DFT results

Compound  Symmetry  Functional  Result  measured
caesium silver antimony chloride  P4/mmm  r2SCAN+rVV10  mass density 3.91 g/cm³; energy above the lowest-energy combination of other phases 28 meV per atom; atomization energy per atom 3.10 eV atom⁻¹  -
Li2HfTeO6  R3  the Bethe-Salpeter equation (on r2SCAN's bands)  E_b^BSE (lowest singlet exciton) 1.071 eV; energy separation from S_1 to the first bright excitonic state 464 meV; total oscillator strength of the lowest bright exciton 0.28 per nm³; oscillator strength of the first bright exciton along its strongest polarization direction 0.4 per nm³; E(S_1) − E(T_1) 253.3 meV  -
VTcCl6  P-1  r2SCAN+U  formation energy from the elements -1.18 eV atom⁻¹  -
cobalt(II) orthoborate  R3c  r2SCAN+U  max. atomic moment 2.52 Bohr magnetons; μ_0M 0.00 T; energetic preference for ferromagnetism over the lowest-lying alternative ordering -16 meV per magnetic atom  -
SrHf3O7  Cm  r2SCAN  formation energy from the elements -3.62 eV atom⁻¹  -
Li2CrMoS4  P2/c  r2SCAN  volume per atom 16.0 Å3/atom  -
Mn2RuPt9  P-3m1  r2SCAN  volume per atom 15.1 Å3/atom  -
RbBa2Br5  I4/mcm  PBE  magnetic moment 0.00 μB/atom  -
potassium tetrafluoropalladate(II)  I4/mmm  r2SCAN  magnetic moment 0.00 μB/atom  -
potassium hexachloroplumbate(IV)  P2_1/c  r2SCAN+rVV10  volume per atom 28.1 Å3/atom  -
Ag2SiP2  I-42d  HSE06  theoretical direct band gap 0.70 eV; mass density 5.52 g/cm³; energy above the lowest-energy combination of other phases -33 meV per atom  -
Mn6Fe3Sb8  C2  r2SCAN  mass density 7.17 g/cm³; energy above the lowest-energy combination of other phases 84 meV per atom; atomization energy per atom 3.24 eV atom⁻¹; DOS(E_F) 0.53 per eV per atom  -
Nd3MgRu2  P4/mmm  PBE  bulk modulus K 56 GPa  -
trippkeite copper(II) metaarsenite  -  r2SCAN  mass density 4.41 g/cm³; energy above the lowest-energy combination of other phases -6 meV per atom; atomization energy per atom 4.13 eV atom⁻¹  density = 4.49 g/cm³ (trippkeite, single crystal)
MnFe2O4  I-4  r2SCAN+U  theoretical bandgap 2.42 eV  MnFe2O4 (Fd-3m): band gap = 1.5 eV (nanostructure, 6 nm, diffuse reflectance)
AlMoO3  R-3  r2SCAN  magnetic moment 0.00 μB/atom  -